Simulation summary

With PBEsol, we obtain for Sr3Nb2O8 (space group R-3m) a crystallographic density Dx of 4.781 g/cm³, a mean NN distance of 1.980 Å, a cell parameter a of 5.896 Å, a lattice constant c of 19.96 Å and a ⟨d⟩ from the Nb site to its 4 NNs of 1.844 Å.
With SevenNet-0+D3(BJ) (machine-learned potential), we obtain for ordered WS1.25Te0.75 (space group Pm) a bulk modulus B of 49 GPa.
With WC, we obtain for CuNiHf2 (space group Amm2) (+1.6% biaxial strain in (010), no Poisson relaxation) a calculated E_gap of 0.0 eV.
Calculations on CaHfS3 (space group P3m1) (on the lattice of SrHfS3) with HSE06 yield a calculated minimum direct band gap of 2.332 eV.
Experimentally, InN (P63mc) has a Vickers hardness of 11.2 GPa and a Debye temperature of 660 K (calorimetric, fit over narrow temperature range, heat capacity Debye fit). Experimentally, InN (P63mc) has a C44 of 55 GPa (film, grazing-incidence inelastic x-ray scattering). Calculations on InN with optB88-vdW (remark: doubtful) yield a c44 of 43.84 GPa, a Hill-averaged Poisson ratio of 0.319, a Vickers hardness (empirical model) of 7.555 GPa, a polycrystalline longitudinal sound velocity of 5.352 km/s, a speed of sound (shear waves, polycrystal) of 2.760 km/s and a Debye temperature derived from elastic moduli of 363.0 K.
Calculations on SrPbF4 (space group R-3m) with optB88-vdW yield a calculated minimum direct band gap of 4.969 eV.
With PBE, we obtain for C14 Mg2Ca a DOS near EF (about ±0.4 eV) of 0.681 states/eV per atom.
With SevenNet-l3i5 (machine-learned potential), we obtain for Sr2NbTiO6 (space group P4/mmm) a VRH shear modulus G of 81.05 GPa, an isotropic Young's modulus in the Voigt–Reuss–Hill (VRH) scheme of 208.6 GPa, a Hill-averaged Poisson ratio of 0.287, a polycrystalline longitudinal sound velocity of 7.183 km/s, a speed of sound (shear waves, polycrystal) of 3.928 km/s and a Debye temperature derived from elastic moduli of 554.3 K.
Calculations on Bi2Se (space group P-3m1) (under biaxial strain of +1% in the (0001) plane) with r2SCAN+D3(BJ) yield a volume per atom of 31 Å^3/atom.
With PET-OMAD-S (machine-learned potential), we obtain for W2MoSe9 (space group Cmmm) a bulk modulus B of 61 GPa.
With rigid-ion Morse (force field), we obtain for MnZn5O6 (space group Cm) (remark: not the ground state) a min. optical phonon freq. at Γ (imag. as negative) of 87.59 cm^-1.
Experiment gives unstrained InP (zincblende, F-43m) a band gap of 1.42 eV (0 K). With PBE, we obtain for InP (uniaxial strain ∥ [001]: +2.4%, transverse dimensions constant) a calculated minimum direct band gap of 0.481 eV.
With SCAN, we obtain for ScAlO3 (space group R3c) (on the lattice of GaAlO3) a calculated minimum direct band gap of 5.609 eV.
Calculations on Al2Ga2GeO8 (space group C2/m) with r²SCAN (remark: without LO-TO splitting) yield a highest phonon wavenumber at q = 0 (without LO–TO splitting) of 888 cm^-1.
With SevenNet-0 (machine-learned potential), we obtain for Ir6MoNb (space group P-6m2) a c44 of 71.41 GPa, a Hill-averaged Poisson ratio of 0.388, a polycrystalline longitudinal sound velocity of 4.676 km/s, a speed of sound (shear waves, polycrystal) of 2.002 km/s and a Debye temperature derived from elastic moduli of 273.1 K.
With PBE, we obtain for GaTa2Sc2As (space group F222) (under biaxial strain of +1.6% in the (010) plane) a volume per atom of 19 Å^3/atom.
Calculations on WC (space group P6_3mc) (+3.6% biaxial strain in (0001), no Poisson relaxation) with LDA yield a mean NN distance of 2.074 Å, a distance from carbon to the closest atom in its first coordination shell of 2.037 Å and a longest C–neighbour distance in the first coordination sphere of 2.161 Å.
Calculations on simple cubic Sn with PBEsol (remark: doubtful) yield a DOS near EF (about ±0.2 eV) of 0.568 states/eV per atom.
Calculations on anatase IrO2 (space group I41/amd) with r²SCAN (remark: doubtful) yield a lattice constant c of 9.576 Å.
Calculations on Ni2Pd3PtSi3 (space group Amm2) with PBEsol yield a DOS near EF (about ±0.2 eV) of 0.217 states/eV per atom.
Calculations on TaScSn2O6 (space group Fm-3m) (lattice parameters set to Sn2FeTaO6 values) with PBEsol yield a mean NN distance of 2.128 Å and a ⟨d⟩ from the Sc site to its 6 NNs of 2.018 Å.
With PBEsol, we obtain for CdZn3Te4 (space group P3m1) (+2.4% biaxial strain in the (0001) plane) (remark: doubtful) an average high-frequency dielectric constant of 9.159 and a static refractive index n(0) averaged over directions of 3.026.
With PBE, we obtain for O3-type VNaS2 (lattice parameters set to NaCrS2 values) a calculated E_gap of 0.0 eV.
With PBE, we obtain for LiCsO (space group P6_3/mmc) (remark: doubtful) a hole effective mass mh* harmonically averaged over directions of 0.863 m0.
With SevenNet-0 (machine-learned potential), we obtain for TiHfSn2O6 (space group Fm-3m) a heat of formation of -2.3 eV atom⁻¹.
Experiment gives Co5La (P6/mmm) at ambient pressure an ordered moment of 1.76 μB (for Co, 293 K, time-of-flight neutron powder diffraction). Calculations on CaCu5-type Co5La (at 9 GPa) with PBEsol yield a DOS near EF (about ±0.2 eV) of 1.523 states/eV per atom, a spin polarization P close to the Fermi level of -72.73 % and a largest on-site spin moment of 1.372 Bohr magnetons.
Calculations on Nb2Ta2C3Si (space group R3m) (under uniaxial strain of -1.5% in the [0001] direction) with LDA yield a mean ε_trans of 0.467 %.
With PBEsol, we obtain for AlInO3 (space group R32) (uniaxial strain ∥ [1-100]: +2.25%, transverse dimensions constant) an E_strained − E_unstrained of 5.350 meV atom⁻¹ and a σ (uniaxial, tension positive) of 7.470 GPa.
Calculations on Zr2LaNaO6 (space group Cm) with SevenNet-0 (machine-learned potential) yield a min. optical phonon freq. at Γ (imag. as negative) of -61.41 cm^-1.
Calculations on NaH2P3O9 (space group P-1) with SevenNet-l3i5 (machine-learned potential) yield a volume per atom of 11 Å^3/atom.
Calculations on ordered CdTe0.5Se0.5 (space group P-4m2) (under biaxial strain of -1.5% in the (001) plane) with PBE yield an E_strained − E_unstrained of 2.048 meV atom⁻¹ and an avg. in-plane stress (+ = tension) of -0.636 GPa.
With LDA, we obtain for SnPb2S2Se (space group Imm2) (under biaxial strain of -1.5% in the (001) plane) an E_strained − E_unstrained of 4.267 meV atom⁻¹ and an avg. in-plane stress (+ = tension) of -1.888 GPa.